Computed values

Q: What does PBE give for LaRu₃SiSb(11-20) surface (space group P-6m2, #187) (11.5 Å thick film) (remark: doubtful: it includes the strain energy of another functional's geometry)?
A: The surface energy is 1.28 J/m2.

Q: What does PBEsol+D3 give for the (11-20) surface of Ga2AlP2As (space group P3m1) (5.9 Å film)?
A: The electron affinity is 4.91 eV.

Q: What does PET-OMat-S (machine-learned potential) give for CoCu₂ (space group P-3m1, #164)?
A: The shear modulus (Hill average) is 62.18 GPa, the Young's modulus (Hill average) is 164.7 GPa, the elastic constant C11 is 273.6 GPa, the elastic constant C12 is 123.1 GPa, the elastic constant C13 is 86.14 GPa and the elastic constant C33 is 274.2 GPa.

Q: What does rev-vdW-DF2 give for ordered GaAlSe₂.₅S₀.₅ (space group Cm, #8) (remark: doubtful: it includes the strain energy of another functional's geometry)?
A: The energy of mixing from GaAlS3 and GaAlSe3 in the Cm structure is 4.706 meV/atom.

Q: What does PBEsol give for Ti₄NbRuC₃N₃ (space group Pm, #6)?
A: The volume is 9.9 Å³/atom.

Task: estimate the PBEsol result for InGa4As3Sb2 (space group Cm).
Answer: shortest distance between two atoms 2.467 Å

Task: estimate the AM05 result for a neutral gold antisite on the scandium site in ScAu₃ (space group P6₃/mmc, #194) (24-atom simulation cell, Au-rich chemical potentials) (remark: doubtful: it includes the strain energy of another functional's geometry).
Answer: formation energy 0.16 eV

Q: What does PBE+D3(BJ) give for Bi₂SbAsSe₃Te₃ (space group Pm, #6)?
A: The volume is 28.7 Å³/atom.

Task: estimate the PBE result for PdNiGeSi (space group Pmn2₁, #31).
Answer: formation energy -0.41 eV/atom

Task: estimate the r2SCAN+rVV10 result for the neutral hydrogen interstitial in Pb₅Sn₂S₄Se₃ (space group C2, #5) (relative to the pure elements, supercell of 28 atoms) (remark: doubtful: it includes the strain energy of another functional's geometry).
Answer: formation energy 1.49 eV

Task: estimate the PBEsol result for a thin (0001)-oriented layer of Ti₃Pb (roughly 10 Å in thickness, outermost Pb sites occupied by Al).
Answer: density of states within about 0.2 eV of the Fermi level 1.345 states/eV per atom, spin polarisation near the Fermi level 15.07 % and largest spin moment on one atom 0.466 μB

Task: estimate the LDA result for silver replacing cadmium (3-fold site) in KCd₄P₃ (space group R-3m, #166) (doped with 6.25% silver and biaxially strained by -3% in the (0001) plane) (remark: doubtful).
Answer: net spin moment of the cell 0.002 μB and largest spin moment on one atom 0.000 μB

Q: What does PBEsol give for half-Heusler TiPtGe (space group F-43m, #216)?
A: The lattice constant a is 5.920 Å, the density is 10.10 g/cm³, the mean distance to the nearest neighbour is 2.563 Å and the shortest distance between two atoms is 2.563 Å.
In experiments on it, a = 5.935 Å (powder, diffraction).

Q: What does PBEsol give for rutile vanadium dioxide(100) surface (11.5 Å thick film)?
A: The calculated band gap is 0.00 eV.
As measured, bulk VO2 (phase not stated) has an optical gap of 0.6 eV (semiconducting low-temperature phase, approximate, gradual absorption edge, optical absorption).

Q: What does PBE give for a neutral tungsten antisite on the zirconium site in cubic Laves phase ZrW₂ (24 atoms per supercell)?
A: The density of states within about 0.4 eV of the Fermi level is 0.495 states/eV per atom.

Task: estimate the r2SCAN result for a neutral lanthanum vacancy (site 2 of 2) in bixbyite lanthanum oxide (40 atoms per supercell).
Answer: calculated widest gap near the Fermi level 4.013 eV and calculated gap between filled and empty levels 0.000 eV
In experiments on La2O3 (C-form, Ia-3), the optical gap is 5.6 eV (film, onset of strong absorption, UV absorption edge).